Computed values

PBE0 gives InGa5Al2N8 (P-4m2, tetragonal) a theoretical largest gap near EF of 3.801 eV and a theoretical energy of the lowest unoccupied state relative to the highest occupied state of 3.801 eV.
TASK gives Mg2IrInO6 (R3, rhombohedral) (remark: not the ground state) a theoretical largest gap near EF of 1.993 eV and a theoretical energy of the lowest unoccupied state relative to the highest occupied state of 0.000 eV.
HSE06 hybrid DFT gives WMo3S6Te2 (Pm) a theoretical largest gap near EF of 1.270 eV and a theoretical energy of the lowest unoccupied state relative to the highest occupied state of 1.270 eV.
optB88-vdW predicts that neutral Mn_S in manganese(II) fluorosulfate (MnS2O6F2) (P-3, trigonal) (simulation box of 33 atoms) (remark: doubtful: the run may have ended in a false, metastable or unconverged electronic or spin state) has a theoretical largest gap near EF of 1.117 eV and a theoretical energy of the lowest unoccupied state relative to the highest occupied state of 0.087 eV.
HSE06 hybrid DFT predicts that neutral V_Zn (site 2 of 3) in Zn6S5Se (P31m, trigonal) (simulation box of 36 atoms) has a theoretical largest gap near EF of 2.617 eV, a theoretical energy of the lowest unoccupied state relative to the highest occupied state of 0.000 eV, a total magnetization of the cell of 1.999 μB and a largest on-site spin moment of 0.410 μB.
r2SCAN+SOC predicts that Hg_Zn (site 1 of 2) in BeZn3S4 (I-42m, tetragonal) (1 out of 15) has a theoretical largest gap near EF of 2.995 eV and a theoretical energy of the lowest unoccupied state relative to the highest occupied state of 2.995 eV.
DFT (PBEsol) predicts that neutral Cl_At in Cs2PbCl2At2 (I4/mmm, tetragonal) (simulation box of 35 atoms) has a theoretical largest gap near EF of 2.212 eV and a theoretical energy of the lowest unoccupied state relative to the highest occupied state of 2.212 eV.
HSE06 hybrid DFT gives Ge_In (next to 3 As and 1 P) in In2Al4P3As3 (P3m1, trigonal) (1 out of 8) (remark: doubtful) a theoretical largest gap near EF of 0.823 eV, a total magnetization of the cell of 0.500 μB and a largest on-site spin moment of 0.078 μB.
DFT-LDA predicts that Al6P5Sb (C2, monoclinic) has a theoretical largest gap near EF of 1.027 eV and a theoretical energy of the lowest unoccupied state relative to the highest occupied state of 1.027 eV.
HSE06 hybrid DFT predicts that Rb substituting for Sr in orthorhombic SrSnO3 (Pnma) (1 in 8) (remark: doubtful: the cell isn't fully relaxed) has a theoretical largest gap near EF of 2.986 eV, a theoretical energy of the lowest unoccupied state relative to the highest occupied state of 0.154 eV, a total magnetization of the cell of 1 μB and a largest on-site spin moment of 0.320 μB. Measurements on undoped SrSnO3 (Pnma) find a band gap of 3.93 eV.
HSE06 hybrid DFT predicts that In2Al2PSb3 (P-4m2) has a theoretical largest gap near EF of 1.061 eV and a theoretical energy of the lowest unoccupied state relative to the highest occupied state of 1.061 eV.
HISS predicts that Sn substituting for Pb (next to 5 S and 1 Se) in Pb3S2Se (P4/mmm) (1 in 12) (remark: doubtful: the cells may differ in a second way, such as a distortion that only some of them made, so their differences needn't come from the stated change) has a theoretical largest gap near EF of 0.907 eV and a theoretical energy of the lowest unoccupied state relative to the highest occupied state of 0.907 eV.
M08-HX gives neutral Sb_Bi (site 3 of 3) in ScBi3Sb2Te9 (P3m1, trigonal) (simulation box of 45 atoms) a theoretical largest gap near EF of 2.967 eV and a theoretical energy of the lowest unoccupied state relative to the highest occupied state of 2.967 eV.
mBJ predicts that a neutral K interstitial in KGeF2Cl (P21/m) (40-atom cell) has a theoretical largest gap near EF of 3.571 eV and a theoretical energy of the lowest unoccupied state relative to the highest occupied state of 0.000 eV.
RS-DDH gives neutral V_S (site 2 of 2) in La5AgS8 (I-4, tetragonal) (simulation box of 28 atoms) a theoretical largest gap near EF of 1.812 eV and a theoretical energy of the lowest unoccupied state relative to the highest occupied state of 1.812 eV.
HSEsol predicts that Ti_Mo (site 1 of 2) in α-nickel molybdate (1 out of 4) has a theoretical largest gap near EF of 1.889 eV, a theoretical energy of the lowest unoccupied state relative to the highest occupied state of 1.889 eV, a total magnetization of the cell of 6 μB and a largest on-site spin moment of 1.718 μB. Measurements on undoped NiMoO4 (C2/m) find a band gap of 2.2 eV.
r2SCAN+rVV10 gives neutral V_Sc (site 2 of 4) in Sc4Al3N7 (Cm, monoclinic) (simulation box of 42 atoms) (remark: doubtful: the moment doesn't fit the electron count, so bands are partly filled on this k-mesh) a theoretical largest gap near EF of 0.974 eV and a theoretical energy of the lowest unoccupied state relative to the highest occupied state of 0.000 eV.
DFT-LDA predicts that stannite Cu2ZnSiTe4 has a theoretical largest gap near EF of 0.202 eV and a theoretical energy of the lowest unoccupied state relative to the highest occupied state of 0.202 eV. In the lab, it shows a band gap of 1.47 eV (stannite, 300 K, direct).
GW (G0W0@r2SCAN) gives a neutral O vacancy (site 7 of 8) in CdZnO2 (Cm) (32-atom cell) a theoretical largest gap near EF of 1.464 eV and a theoretical energy of the lowest unoccupied state relative to the highest occupied state of 1.464 eV.
HSE06 hybrid DFT gives a neutral S-on-Pb antisite in PbN2S2 (P212121) (40-atom cell) a theoretical largest gap near EF of 1.300 eV and a theoretical energy of the lowest unoccupied state relative to the highest occupied state of 1.300 eV.
HLE16 gives PtNi3O6 (R3, rhombohedral) a theoretical largest gap near EF of 0.410 eV and a theoretical energy of the lowest unoccupied state relative to the highest occupied state of 0.410 eV.
r2SCAN meta-GGA predicts that neutral Te_i in KCuTe (P63/mmc, hexagonal) (simulation box of 24 atoms) has a theoretical largest gap near EF of 0.306 eV and a theoretical energy of the lowest unoccupied state relative to the highest occupied state of 0.280 eV.
HSE06 hybrid DFT gives Sb substituting for V in HfV2O6 (C2/m) (1 in 6) a theoretical largest gap near EF of 1.522 eV, a theoretical energy of the lowest unoccupied state relative to the highest occupied state of 1.522 eV, a total magnetization of the cell of 4 μB and a largest on-site spin moment of 0.792 μB.
HISS predicts that Cd5Zn2Se7 (Cm, monoclinic) has a theoretical largest gap near EF of 1.986 eV and a theoretical energy of the lowest unoccupied state relative to the highest occupied state of 1.986 eV.
HSE06 hybrid DFT predicts that a neutral In-on-Al antisite (site 2 of 5) in In2Al5AsSb6 (Imm2) (28-atom cell) has a theoretical largest gap near EF of 1.274 eV and a theoretical energy of the lowest unoccupied state relative to the highest occupied state of 1.274 eV.
r2SCAN meta-GGA predicts that Lu_La in La3MnAlS7 (P63, hexagonal) (1 out of 6) (remark: not the ground state) has a theoretical largest gap near EF of 1.391 eV and a theoretical energy of the lowest unoccupied state relative to the highest occupied state of 1.391 eV.
HSE03 gives an atomically thin sheet of LiSnBr3 a theoretical largest gap near EF of 3.414 eV and a theoretical energy of the lowest unoccupied state relative to the highest occupied state of 3.414 eV.
HSE06 hybrid DFT predicts that wolframite-type MgWO4 (P2/c) has a theoretical largest gap near EF of 4.955 eV and a theoretical energy of the lowest unoccupied state relative to the highest occupied state of 4.955 eV. Experiment gives MgWO4 (P2/c) an optical gap of 4.17 eV (at an unstated temperature, by ultraviolet–visible spectroscopy, on a sample made by solid-state reaction).
DSH gives N_O (2-fold site) in magnesium molybdate (MgMoO4) (C2/c, monoclinic) (1 out of 24) (remark: doubtful) a theoretical largest gap near EF of 3.270 eV. When MgMoO4 (C2/m) is measured, the optical gap is 4.97 eV (the energy at which the edge's Urbach tails converge, from 100 to 500 K, by optical absorption, on a single crystal).
DD-PBE0 predicts that HfZrSSe3 (P-3m1) has a theoretical largest gap near EF of 0.806 eV and a theoretical energy of the lowest unoccupied state relative to the highest occupied state of 0.806 eV.
r2SCAN+D4 gives Ba3AlN3 (P63/m, hexagonal) a theoretical largest gap near EF of 0.564 eV and a theoretical energy of the lowest unoccupied state relative to the highest occupied state of 0.564 eV.
sX-LDA gives strontium orthostannate (Sr2SnO4) (P42/ncm, tetragonal) a theoretical largest gap near EF of 4.429 eV and a theoretical energy of the lowest unoccupied state relative to the highest occupied state of 4.429 eV. Measurements on Sr2SnO4 (Cmce) find an optical gap of 4.6 eV (roughly, at an unstated temperature, by optical absorption).